DFT results

Ti4W [I4/m]
functional: SevenNet-l3i5 (machine-learned potential)
lowest zone-center optical phonon frequency (negative if imaginary): 95.41 cm^-1

magnesium boronitride [P4/mmm], +1.5% biaxial strain in the (001) plane
functional: r2SCAN
lowest zone-center optical phonon frequency (negative if imaginary): 152.5 cm^-1

lithium indium ditelluride [P3̄m1], +1.5% uniaxial strain along [11-20]
functional: PBEsol
lowest zone-center optical phonon frequency (negative if imaginary): 85.91 cm^-1

AuSn₂ [R3̄m]
functional: optB88-vdW
lowest zone-center optical phonon frequency (negative if imaginary): 82.90 cm^-1

ZrCoPtZn [F4̄3m], on the lattice of ZrCoNiZn
functional: HSE06
lowest zone-center optical phonon frequency (negative if imaginary): 185.1 cm^-1

Zn2STe [R3m]
functional: r2SCAN
lowest zone-center optical phonon frequency (negative if imaginary): 54.85 cm^-1
direction-averaged lattice contribution to the thermal conductivity at 300 K: 10.11 W/m-K
κ_L perpendicular to c at 300 K: 10.26 W/m-K
κ_L along the c axis at 300 K: 9.817 W/m-K
orientation-averaged phonon thermal conductivity at 300 K for isotopically pure material: 10.56 W/m-K

cobalt diarsenide [P2₁/c], -1% uniaxial strain along [010]
functional: r2SCAN
lowest zone-center optical phonon frequency (negative if imaginary): 106.6 cm^-1
direction-averaged lattice contribution to the thermal conductivity at 300 K: 28.65 W/m-K
orientation-averaged phonon thermal conductivity at 300 K for isotopically pure material: 28.65 W/m-K
measured: unstrained CoAs2 (P21/c): thermal conductivity = 11.7 W/(m K) (polycrystal, 300 K, total thermal conductivity)

Ba₂IrBiO₆ [P1̄]
functional: SevenNet-l3i5 (machine-learned potential)
lowest zone-center optical phonon frequency (negative if imaginary): 51.80 cm^-1

BaYAuTe₃ [Cmcm]
functional: MACE-MPA-0 (machine-learned potential)
lowest zone-center optical phonon frequency (negative if imaginary): 10.61 cm^-1

MoSiGe [P3212], +1.5% biaxial strain in the (0001) plane, other dimensions held
functional: r2SCAN
lowest zone-center optical phonon frequency (negative if imaginary): 149.2 cm^-1

SrCu₂Sn₂ [C2/m], -1% uniaxial strain along [001]
functional: PET-MAD-S 1.6 (machine-learned potential)
lowest zone-center optical phonon frequency (negative if imaginary): 73.84 cm^-1

V2GaC [P63/mmc]
functional: HSE06
lowest zone-center optical phonon frequency (negative if imaginary): 101.7 cm^-1

HgBe₂S₂Se [R3m]
functional: HISS+SOC
lowest zone-center optical phonon frequency (negative if imaginary): 50.34 cm^-1

D019 Fe₃Sn [P6₃/mmc], -1% uniaxial strain along [1-100]
functional: PET-OMat-S (machine-learned potential)
lowest zone-center optical phonon frequency (negative if imaginary): 109.6 cm^-1

AgAl₃ [Pmmm], on the lattice of NiAl3
functional: PET-OMAD-S (machine-learned potential)
lowest zone-center optical phonon frequency (negative if imaginary): 153.2 cm^-1

Mg₄SSe₃ [Pm3̄m], +0.8% uniaxial strain along [110]
functional: r2SCAN
lowest zone-center optical phonon frequency (negative if imaginary): 76.57 cm^-1